optB86b-vdW gives IrSe2 [Pnma] a lattice parameter a of 21.127 Å, a lattice parameter b of 3.780 Å and a c-axis length of 5.986 Å. Experimentally, it has a = 20.94, b = 3.74, c = 5.93 Å (diffraction, on the paper's own axes).
LAK gives B1 rubidium chloride a lattice parameter a of 6.546 Å. As measured, it has a = 6.54 Å.
PBE0 gives Eu3In2P4 [Pnnm] a calculated min. direct gap of 1.13 eV. Measurements on it find a band gap of 0.45 eV (orthorhombic, 298 K).
BEEF-vdW predicts that heazlewoodite (trinickel disulfide) has a formation energy from the elements of -0.32 eV per atom. As measured, it has a formation enthalpy of -47.5 kcal/mol (298 K, H2-H2S equilibrium).
HSEsol predicts that CaSnO3 [Pnma] has a lattice parameter a of 5.634 Å, a lattice parameter b of 7.823 Å and a c-axis length of 5.466 Å. Experiment gives it a = 3.92 Å (perovskite, on the paper's own axes).
r2SCAN gives AlN (aluminum nitride) a calculated electronic band gap of 4.88 eV. Measurements on it find a band gap of 6.0 eV (wurtzite, 300 K).
optB88-vdW predicts that Pd2ZrGa [Fm-3m] has a volume per atom of 16.8 A^3/atom.
rev-vdW-DF2 gives L12 FeNi3 [Pm-3m] a B_0 of 207 GPa.
PET-OMATPES (a learned potential that was trained on r²SCAN), at its own relaxed structure and not DFT's predicts that rock-salt tin(II) telluride has a volume per atom of 32.4 A^3/atom. Experimentally, it has a volume of 31.45 Å³/atom (diffraction).
rev-vdW-DF2 gives BaZnF4 (barium zinc fluoride) [Cmc21] a second-order elastic constant C33 of 76.0 GPa, a second-order elastic constant C44 of 17.7 GPa and a second-order elastic constant C66 of 28.0 GPa.
PBE0 gives CuP2 (copper diphosphide) [P21/c] a calculated min. direct gap of 2.26 eV.
r²SCAN+rVV10 gives SrGeO3 (strontium germanate) [Pm-3m] a cohesive energy per atom of 5.44 eV per atom.
PBEsol gives Heusler Co2MnSi a formation energy from the elements of -0.45 eV per atom. In the lab, it shows a formation enthalpy of -169 kJ/mol, or -0.439 eV per atom (at 298 K, by direct synthesis calorimetry).
BEEF-vdW predicts that Pb2O3 (lead sesquioxide) [P21/c] has a lattice parameter a of 7.743 Å, a lattice parameter b of 5.803 Å, a c-axis length of 8.004 Å and a lattice parameter β of 112.71 deg.
vdW-DF2 predicts that rutile NiF2 [P42/mnm] has a calculated min. direct gap of 1.63 eV. In the lab, it shows a band gap of 9.0 eV.
HSEsol predicts that CdI2-type magnesium iodide [P-3m1] has a calculated min. direct gap of 4.78 eV.
PBE gives ferroelectric sodium nitrite an isotropic shear modulus of 11.2 GPa, an orientation-averaged Young's modulus of 29.0 GPa, an isotropic transverse contraction ratio of 0.296, a second-order elastic constant C11 of 28.5 GPa, a second-order elastic constant C12 of 15.5 GPa and a second-order elastic constant C13 of 11.9 GPa.
HSE06, corrected for spin-orbit coupling predicts that CuAu-type NbIr has a formation energy from the elements of -0.65 eV per atom.
PBE+D3 predicts that Na3MoO4Cl [P4/nmm] has a lattice parameter a of 7.476 Å and a c-axis length of 5.305 Å. When it is measured, a = 7.494, c = 5.341 Å (296 K, diffraction).
r2SCAN gives MnI2 (manganese iodide) [P-3m1] a volume per atom of 35.5 A^3/atom.
r2SCAN predicts that Pb3O4 [P42/mbc] has a cohesive energy per atom of 4.00 eV per atom. As measured, Pb3O4 (P42/mbc) has a cohesive energy of 3.3927 eV per atom (tetragonal, 0 K).
PBE0 gives bixbyite dysprosia (at the r²SCAN equilibrium geometry) (remark: 4f levels left out) a calculated electronic band gap of 6.20 eV. Experimentally, it has a band gap of 4.9 eV.
r²SCAN, at 300 K with vibrations gives body-centered cubic vanadium a volume per atom of 13.4 A^3/atom. In experiments on it, the volume is 13.86 Å³/atom (diffraction).
PBE+D3 gives wurtzite beryllium oxide a second-order elastic constant C33 of 482 GPa, a second-order elastic constant C44 of 141 GPa and a second-order elastic constant C66 of 160 GPa. Experiment gives it a C33 of 494 GPa (bromellite, 298 K), a C44 of 153 GPa (bromellite) and a C66 of 167 GPa (from X-ray data).
vdW-DF-cx gives La2O2(SO4) (lanthanum oxysulfate) [C2/c] a volume per atom of 13.5 A^3/atom.
r²SCAN-L gives δ-cesium lead triiodide a formation energy from the elements of -1.17 eV per atom. When it is measured, the formation enthalpy is -538.9 kJ/mol (solution calorimetry in DMSO).
r²SCAN+rVV10 gives YCd4O(BO3)3 [Cm] a cohesive energy per atom of 5.46 eV per atom.
PBE0 gives Na2In2SiS6 [Cc] a formation energy from the elements of -0.98 eV per atom.
r2SCAN gives FeB-type thorium monosilicide a formation energy from the elements of -0.72 eV per atom. As measured, it has a formation enthalpy of -126 kJ/mol (298 K).
r2SCAN predicts that corundum-type Ti2O3 [R-3c] has a second-order elastic constant C33 of 319 GPa, a second-order elastic constant C44 of 111 GPa and a second-order elastic constant C66 of 98.8 GPa.
PBEsol gives RbBi2 [Fd-3m] a longitudinal sound speed of 2.45 km/s, a transverse sound speed c_T of 1.16 km/s and a Debye temperature θ_D of 118 K. Measurements on it find a Debye temperature of 127 K (single crystal, calorimetric, low-temperature specific heat).
HSE06+D3 gives CsTbCdSe3 [Cmcm] (remark: 4f levels left out) a calculated electronic band gap of 3.02 eV. Experimentally, CsTbCdSe3 (Cmcm) has a band gap of 2.67 eV (single crystal, (010) face).